Computed values

When ferroelectric LiTaO3 in R3c is calculated with GGA-PBEsol, the volume per atom is 10.5 Å³ per atom. When it is measured, the volume is 10.56 Å³/atom (diffraction).

We ran r²SCAN+rVV10 on rock-salt PbTe and found that its volume per atom is 34.2 Å³ per atom. In the lab, PbTe (Fm-3m) shows a volume of 33.36 Å³/atom (120 K, diffraction).

When Ti5NiBPbSi in Pm is calculated with DFT-LDA, the volume per atom is 14.3 Å³ per atom.

When HfO$_6$SiZr in P2 is calculated with SevenNet-0 (machine-learned potential), the volume per atom is 21.2 Å³ per atom.

When Se$_2$Si in Ibam is calculated with PET-OMAD-S+D3(BJ) (machine-learned potential), the volume per atom is 24.6 Å³ per atom. Experimentally, Se2Si (Ibam) has a volume of 28.28 Å³/atom (diffraction).

We ran GGA-PBE on W2Mo in C2/m and found that its volume per atom is 16.0 Å³ per atom.

When MgZnSc3AlO8 in R3m is calculated with SevenNet-l3i5 (machine-learned potential), the volume per atom is 11.6 Å³ per atom.

We ran GGA-PBEsol on Ga3AsN2 in Cmc21 and found that its volume per atom is 14.3 Å³ per atom.